DFT results

crystal & symmetry & case & theory & remark & result & experiment \\
\hline
Y8Ge5Sn & I-4 & Sb substituting for Ge (site 1 of 2), 1 in 10 & r2SCAN+SOC & - & electronic DOS in a window of about ±0.4 eV centered on the Fermi energy 0.522 states/eV per atom & - \\
rhombohedral Pt2NiCu5 & No. 160 & (11-20) face, 5.3 Å film & EAM (force field) & - & surface energy γ 2.17 J/m2 & - \\
Y2Cr2C3 & C2/m & (010) surface, 6.7 Å film & rMS-RPBEl & - & E_vac − E_F 3.26 eV & - \\
monoclinic AgPd2AuO4 & No. 10 & neutral missing Pd atom (4-fold site), 24-atom cell & DFT-HSE06 & - & theoretical largest energy gap near the Fermi level 0.613 eV; theoretical energy gap between occupied and unoccupied states 0.000 eV & - \\
ThCr2Si2-type SrCo2Si2 & I4/mmm & neutral Si-on-Co antisite, 25-atom cell & DFT-PBEsol & - & electronic DOS in a window of about ±0.4 eV centered on the Fermi energy 0.591 states/eV per atom & - \\
Mg2TiIn3S8 & R-3m & Al substituting for Mg, 1 in 4 & WC & doubtful: it includes the strain energy of another functional's geometry & energy of substitution 1.06 eV & - \\
CuAu-ordered CuAlSe2 & - & Zn substituting for Cu, 1 in 8 & HSE06+D3(BJ) & doubtful: it includes the strain energy of another functional's geometry & energy of substitution 1.55 eV & - \\
orthorhombic Mg2GeO4 & No. 70 & - & MACE-MPA-0+D3(BJ) (machine-learned potential) & - & volume 11.2 Å³/atom & Mg2GeO4 (Fd-3m): volume = 10.01 Å³/atom (diffraction) \\
tetragonal SrMgGaGe2 & No. 119 & neutral missing Mg atom, 25-atom cell & DFT-PBEsol & - & electronic DOS in a window of about ±0.4 eV centered on the Fermi energy 0.332 states/eV per atom & - \\
tetragonal ordered Mg0.5Zn0.5Sc & No. 123 & neutral missing Mg atom, 32-atom cell, from the pure elements & SevenNet-0 (machine-learned potential) & - & ΔE_f 1.16 eV & - \\
CdZn4S5 & Imm2 & (100) surface, 7.7 Å film & DFT-r2SCAN & - & ionization energy 6.32 eV & - \\
Ni8Ge & I4/mmm & Fe substituting for Ni (next to 1 Ge and 11 Ni), 1 in 24 & DFT-r2SCAN & - & electronic DOS in a window of about ±0.4 eV centered on the Fermi energy 0.992 states/eV per atom; near-E_F spin polarization -56.88 %; cell spin magnetic moment 14.08 Bohr magnetons; largest on-site spin moment 3.100 Bohr magnetons & - \\